Compound  Space group  System  Method  Remark  Result  experiment
trigonal SSeW  P3̄m1  2D slab, 5 layers  PBE+D3(BJ)  doubtful  electron affinity 3.6 eV  -
Si  -  -  RPBE  -  volume 21 Å³ per atom  volume 20.02 Å³/atom (298 K, diffraction)
γ-InSe  R3m  2D slab, 1 layer  HSE06@PBE  -  computed smallest direct gap 2.397 eV  bulk InSe (rhombohedral, R3m): smallest direct gap 1.35 eV
orthorhombic MoTi(100) surface  Cmmm  7.9 Å film  DFT-r2SCAN  -  density of states within about 0.2 eV of the Fermi level 1.234 states/eV per atom  -
trigonal CWZr  P3m1  Zr_W⁰ center, 27-atom cell, from the pure elements  DFT-r2SCAN  -  formation energy -0.7 eV  -
orthorhombic GeO₄Si(100) surface  Cmmm  12.3 Å film  rigid-ion Morse (force field)  -  surface energy 2.0 J/m²  -
triclinic CN₅Ti₆  P1̄  P_N center (site 1 of 3), 1 in 10  DFT (LDA)  doubtful: it includes the strain energy of another functional's geometry  substitution energy 4.6 eV  -
orthorhombic FeSTe  Pmn2₁  -  DFT-r2SCAN  -  lowest optical phonon at the zone centre (negative if imaginary) 127.1 cm⁻¹  -
tetragonal Cu₂Ge₂La  I4/mmm  -  DFT-PBE  -  lattice constant a 4.245 Å; lattice constant c 10.27 Å; density 7.379 g/cm³; mean distance to the nearest neighbour 2.639 Å; shortest distance between two atoms 2.483 Å  a = 4.265, c = 10.17 Å (CeAl2Ga2 type)
InBi  P4/nmm  (001) surface, 20.1 Å film  DFT (LDA)  doubtful  density of states within about 0.2 eV of the Fermi level 0.295 states/eV per atom  -
Li2NbBiO6  R-3  -  vdW-DF-cx  doubtful: it includes the strain energy of another functional's geometry  formation energy -2.0 eV per atom  -
monoclinic CSi₂  C2/m  As_Si center (next to 1 C), 4.17% As  DFT-PBE  -  lattice constant a 11.31 Å; lattice constant b 3.274 Å; lattice constant c 4.871 Å; mean distance from the doped site to its nearest neighbour 2.109 Å; change in volume per atom 0.985 %  -
GeAlAsSe  P4/mmm  (110) surface, 5.5 Å film  optB88-vdW  -  work function 4.5 eV  -
orthorhombic AsGaNi₂  Pmc2₁  -  PET-OMat-S (machine-learned potential)  without LO-TO splitting  highest zone-center phonon 273 cm⁻¹  -
monoclinic Cd₃S₂Se₂Zn(010) surface  Cm  10.4 Å film  DFT-PBE  -  mean distance to the nearest neighbour 2.465 Å; distance between the film's outermost nuclei 8.930 Å; shortest distance between two atoms 2.310 Å  -
orthorhombic BaO₆Ta₂(100) surface  Pbam  6.1 Å film  DFT (LDA)  -  ionization energy 6.0 eV  -
Pd3P2S8  P-3m1  sheet, 2 layers  DFT-r2SCAN  -  hole mass (harmonic mean over directions) 1.165 m_e  -
2H-NbS₂  -  -  DFT (LDA)  doubtful: it includes the strain energy of another functional's geometry  formation energy -1.2 eV per atom  NbS2 (phase not stated): formation enthalpy -356 kJ/mol (298.15 K)
GaAlN2  Cm  neutral Ga vacancy (site 1 of 3), 36-atom cell  PBE0@PBE  -  computed widest gap near the Fermi level 2.123 eV; computed gap between filled and empty levels 1.206 eV; net spin moment of the cell 3 μB; largest spin moment on one atom 0.228 μB  -
orthorhombic Cs₅NaO₁₂Rb₆  Pmm2  -  PBE+D3  -  volume 24 Å³ per atom  -
cubic CoMn(110) surface  Pm3̄m  4.0 Å film  DFT-PBEsol  -  magnetic moment 1.9 μB per atom  -
LiAgBiNbO6  R3  -  MACE-MPA-0 (machine-learned potential)  -  shear modulus (Hill average) 46.59 GPa; Young's modulus (Hill average) 120.3 GPa; elastic constant C11 166.7 GPa; elastic constant C12 74.04 GPa; elastic constant C13 62.31 GPa; elastic constant C33 139.7 GPa  -
rhombohedral N₂TiZr  R3̄m  Bᵢ⁰ center, 28-atom cell, from the pure elements  SevenNet-0 (machine-learned potential)  -  formation energy 2.4 eV  -
bcc Fe  Im-3m  (110) surface, 16.0 Å film  CHGNet 0.3.0 (machine-learned potential)  -  surface energy 1.2 J/m²  Fe (Im-3m): mean surface energy 1.95 J/m² (in ultra high vacuum or helium)
cubic OZn(110) surface  F4̄3m  6.4 Å film  HSE06@PBE  -  computed smallest direct gap 3.010 eV  bulk OZn (zinc blende, F-43m): band gap 3.27 eV
tetragonal I₂Pd₅Sc  I4/mmm  -  DFT (LDA)  -  density of states within about 0.2 eV of the Fermi level 0.442 states/eV per atom  -
monoclinic Bi₂SSb₂Te₅  Pm  2D slab, 2 layers  DFT (LDA)  doubtful  electron affinity 5.0 eV  -
monoclinic GeHf₂O₈Zr  P2/m  Liᵢ⁰ center, 24-atom cell, from the pure elements  LAK  doubtful: it includes the strain energy of another functional's geometry  formation energy 0.1 eV  -
trigonal AsPd₂  P31m  P_As center (site 1 of 2), 1 in 9  DFT-r2SCAN  -  density of states within about 0.4 eV of the Fermi level 0.502 states/eV per atom  -
monoclinic AsIr₂S₂Sb(001) surface  P2₁  17.7 Å film  DFT-r2SCAN  -  electron affinity 4.5 eV  -
Rb2S  Pnma  neutral Rb vacancy (3-fold site), 24-atom cell, S-rich  PET-OMat-S+D3(BJ) (machine-learned potential)  -  formation energy 0.3 eV  -
Bi2Sb2Se3Te3  -  neutral Se vacancy (next to 3 Bi and 3 Sb) in a sheet, 20-atom cell  HSE06@PBE  -  computed widest gap near the Fermi level 0.835 eV; computed gap between filled and empty levels 0.835 eV  -